Calculated properties

Task: estimate the r2SCAN+D3(BJ) result for Pd7Tl in Fm-3m.
Answer: average volume per atom 15.4 Å³/atom

Q: What does r2SCAN give for Mo3CrAl2C2 in P3m1?
A: The average volume per atom is 12.7 Å³/atom.

Task: estimate the PBEsol result for Y8P4TeSe3 in Imm2 (at 0.5 GPa).
Answer: average volume per atom 23.2 Å³/atom

Task: estimate the r2SCAN result for Pb2SnZnTe4 in Pm.
Answer: average volume per atom 38.5 Å³/atom

Task: estimate the PET-OMAD-S (machine-learned potential) result for MgPd3Cu2 in P-3m1 (+4.5% biaxial strain in the (10-10) plane).
Answer: average volume per atom 14.3 Å³/atom

Task: estimate the r2SCAN result for Pb4SSeTe2 in P4/mmm.
Answer: average volume per atom 31.7 Å³/atom

Q: What does PBEsol give for Cr4CoNiB4 in Pmmm?
A: The average volume per atom is 8.6 Å³/atom.

Experimentally, TiAu (Pm-3m) at ambient pressure has a volume of 17.23 Å³/atom (diffraction).
Q: What does PBEsol give for B2 TiAu in Pm-3m (at 5 GPa)?
A: The average volume per atom is 16.2 Å³/atom.

In experiments on Tl2SnCl6 (Fm-3m), the volume is 27.53 Å³/atom (diffraction).
Task: estimate the MS2 result for Tl2SnCl6 in Fm-3m.
Answer: average volume per atom 27.8 Å³/atom

Task: estimate the r2SCAN+rVV10 result for PbSnS2 in Amm2 (+1% biaxial strain in the (001) plane).
Answer: average volume per atom 25.1 Å³/atom

Task: estimate the PBEsol result for LaYIr2Zn in Pmmn (at 3 GPa).
Answer: average volume per atom 19.9 Å³/atom

Experimentally, C16H4F10N4 (P-1) has a volume of 10.82 Å³/atom (100 K, diffraction).
Task: estimate the r2SCAN+rVV10 result for C16H4F10N4 in P-1.
Answer: average volume per atom 10.3 Å³/atom

Q: What does r2SCAN give for Nb8CuNi3Ag12 in R-3m?
A: The average volume per atom is 16.8 Å³/atom.

Measurements on unstrained BiNbO4 (P-1) find a volume of 13.55 Å³/atom (diffraction).
Task: estimate the PBEsol result for bismuth niobate in Cmc21 (-2% uniaxial strain along [010]).
Answer: average volume per atom 13.5 Å³/atom

Q: What does r2SCAN give for Al2PbZrO6 in R3 (R3 order with 100% unlike pairs)?
A: The average volume per atom is 10.8 Å³/atom.

Q: What does PET-OMAD-S (machine-learned potential) give for LiCo2SbSe4 in I-42m?
A: The average volume per atom is 21.8 Å³/atom.

Q: What does r2SCAN+D3(BJ) give for bcc argon (remark: doubtful: two programs disagree under rVV10)?
A: The average volume per atom is 38.1 Å³/atom.

Task: estimate the PBEsol result for Ti3W in Immm.
Answer: average volume per atom 16.2 Å³/atom

Q: What does HSEsol give for Ca2CoPtN in P4/mmm?
A: The average volume per atom is 16.8 Å³/atom.

As measured, SrNbO3 (Pnma) at ambient pressure has a volume of 13.07 Å³/atom (diffraction).
Q: What does HSE06 give for SrNbO3 in P63mc (at 15 GPa)?
A: The average volume per atom is 12.7 Å³/atom.

Q: What does PET-OMat-S (machine-learned potential) give for LuCu2Al3 in P6/mmm?
A: The average volume per atom is 16.4 Å³/atom.

Task: estimate the PET-MAD-S 1.6+D3(BJ) (machine-learned potential) result for beta-indium monoselenide in P63/mmc (-1% uniaxial strain along [0001]).
Answer: average volume per atom 29.3 Å³/atom

Q: What does MS-B86bl give for ordered Sn1.5Si1.5Pb in P3m1 (at 1 GPa)?
A: The average volume per atom is 30.2 Å³/atom.

Task: estimate the PET-MAD-S 1.6+D3(BJ) (machine-learned potential) result for C3H5Br5NNb in Pna21.
Answer: average volume per atom 19.7 Å³/atom